Calculated properties

In the lab, unstrained SiC (R3m) shows a volume of 10.35 Å³/atom (diffraction). Calculations on 4H-silicon carbide (-1.5% (10-10) biaxial strain) with GFN1-xTB (tight binding) yield a cell volume per atom of 11 Å³/atom. Calculations on Ge2Al2O5 (space group P-3m1) with r²SCAN+rVV10 yield a formation energy from the elements of -1.9 eV per atom. Calculations on Ta2MoGa (space group Fm-3m) with r²SCAN+SOC yield a cell volume per atom of 17 Å³/atom. With spline MEAM (force field), we obtain for hcp Ta (space group P63/mmc) a total energy with respect to the body-centered cubic phase of 223.8 meV per atom. With PBE, we obtain for WC-type molybdenum phosphide a C13 of 151.5 GPa, a C33 of 481.3 GPa, a C44 of 167.0 GPa, an orientationally averaged unscreened plasma frequency of 5.391 eV, a Drude ħω_p (ab-plane component) of 5.088 eV and an intraband plasma energy for polarisation parallel to the c axis of 5.951 eV. With PBEsol, we obtain for CaCu2ZrS4 (space group Pc) (+3.6% biaxial strain in the (100) plane) a cell volume per atom of 18 Å³/atom. Calculations on ZrMoO5 (space group I4mm) (at 8 GPa) with r²SCAN yield a computed lowest direct bandgap of 1.401 eV. Calculations on ZnHgS2 (space group P-4m2) (+1.5% uniaxial strain along [100], other dimensions held) with Stillinger-Weber (force field) (remark: without LO-TO splitting) yield a highest phonon wavenumber at q = 0 (without LO–TO splitting) of 433 cm^-1. With LDA, we obtain for Cd2Bi2Se5 (space group P-3m1) a formation energy from the elements of -0.4 eV per atom. Calculations on Li2Pd3SO8 (space group R-3m) with PBE yield a density of 5.137 g/cm3, a mean nearest-neighbour distance of 1.837 Å, a unit-cell edge length a of 5.979 Å, a unit-cell edge length c of 15.45 Å and an average distance from the S site to its 6 nearest neighbors of 1.702 Å. Calculations on orthorhombic barium iodide with PBE+D3(BJ) yield a wavenumber of the lowest-lying optical phonon at the Brillouin zone centre (negative if imaginary) of 26.11 cm^-1, an average high-frequency dielectric constant of 4.465 and an isotropically averaged refractive index n(λ → ∞) of 2.113. Calculations on WMo2N3 (space group P-6m2) with SevenNet-0 (machine-learned potential) yield a cell volume per atom of 10 Å³/atom. Calculations on ordered GaP0.5As0.5 (space group R3m) with LDA yield a shear sound speed (polycrystalline) of 3.213 km s⁻¹ and a Debye temperature from elastic wave velocities of 386.1 K. With PET-OMat-S+D3(BJ) (machine-learned potential), we obtain for ordered In0.25Ga0.75Te0.25Se0.75 (space group P3m1) (+1% (0001) biaxial strain) a cell volume per atom of 27 Å³/atom. Calculations on ordered Mg0.5Hg0.25Zn0.25Se (space group P4mm) with MACE-MPA-0 (machine-learned potential) (remark: doubtful: it relaxed to a cell whose proportions differ from the given one's by over 8%; without LO-TO splitting) yield a highest phonon wavenumber at q = 0 (without LO–TO splitting) of 241 cm^-1. When unstrained ZnGeN2 (Pna21) is measured, the highest zone-centre phonon is 785.9 cm⁻¹ (single crystal, polarized micro-Raman). With PET-OMat-S+D3(BJ) (machine-learned potential), we obtain for ZnGeN2 (space group R3m) (on the lattice of ZnSiN2) (remark: without LO-TO splitting) a highest phonon wavenumber at q = 0 (without LO–TO splitting) of 842 cm^-1. With LDA, we obtain for BiMnS3 (space group C2/m) (+2.25% (010) biaxial strain) a computed energy gap of 0.4 eV. Calculations on SnCO4 (space group I-4) (-1.2% (001) biaxial strain) with GW (G₀W₀@PBE) yield a computed lowest direct bandgap of 5.245 eV. Calculations on La2MnTiO6 (space group Fm-3m) with PET-OMat-S (machine-learned potential) yield a wavenumber of the lowest-lying optical phonon at the Brillouin zone centre (negative if imaginary) of -236.6 cm^-1. Calculations on WTa3Se4Te4 (space group P3m1) (+0.5% uniaxial strain along [0001]) with rVV10 yield a cell volume per atom of 25 Å³/atom. With PET-MAD-S 1.6 (machine-learned potential), we obtain for ordered Zn0.4Hg0.6Se0.2Te0.8 (space group Imm2) a bulk modulus of 43 GPa. With PBE+D3(BJ), we obtain for TiCl4 (titanic chloride) (space group P2/c) (same cell size and shape as ZrCl4) a wavenumber of the lowest-lying optical phonon at the Brillouin zone centre (negative if imaginary) of 32.39 cm^-1, an average high-frequency dielectric constant of 3.555 and an isotropically averaged refractive index n(λ → ∞) of 1.885. Calculations on ordered InP0.75As0.25 (space group Cm) with PBEsol+D3 (remark: doubtful: the gap is so narrow that the bands may be inverted) yield a hole conductivity effective mass (directional harmonic mean) of 0.068 m₀. Calculations on BiGa2AlP4 (space group Pm) with GFN1-xTB (tight binding) yield a cell volume per atom of 23 Å³/atom.